Crystal & Symmetry & System & Method & Volume [Å³/atom] & experiment \\
\hline
Ba6Sr2MgCa3 & Imm2 & +0.75% uniaxial strain along [100] & DFT (PBEsol) & 48 & - \\
potassium platinum sulfide (K$_2$PtS$_2$) & Cmc2$_1$ & - & hybrid DFT (HSE06) & 25 & K2PtS2 (Immm): volume 23.82 Å³/atom (diffraction) \\
ordered Ge$_{0.5}$Si$_{2.5}$C & Amm2 & under an applied pressure of 4.5 GPa & DFT (r2SCAN) & 15 & - \\
SbSI & C2/m & - & vdW-DF3-opt2 & 30 & SbSI (Pnma): volume 29.73 Å³/atom (diffraction) \\
ordered Si$_{0.5}$Ge$_{0.5}$ & P2$_1$ & -3% strain applied along the [100] axis & PET-MAD-S 1.6 (machine-learned potential) & 19 & - \\
alpha-Ti & - & +1% strain applied along the [0001] axis & DFT-LDA & 16 & unstrained Ti (P63/mmc): volume 17.66 Å³/atom (diffraction) \\
intermetallic Ta$_8$Pd & I4/mmm & - & HISS & 18 & - \\
ScGaAlN3 & P63mc & - & DFT (PBEsol) & 12 & - \\
AgPS & Pnma & - & DFT (PBEsol) & 20 & - \\
ordered Zn$_{0.5}$Hg$_{0.5}$Se$_{0.25}$S$_{0.5}$Te$_{0.25}$ & Pm & - & DFT (PBEsol) & 25 & - \\
ordered Hg$_{0.5}$Zn$_{0.5}$Se & P-4m2 & under an applied pressure of 6 GPa & DFT (PBEsol) & 23 & - \\
intermetallic CaTaIr$_2$Al & I-4m2 & - & hybrid DFT (HSE06) & 19 & - \\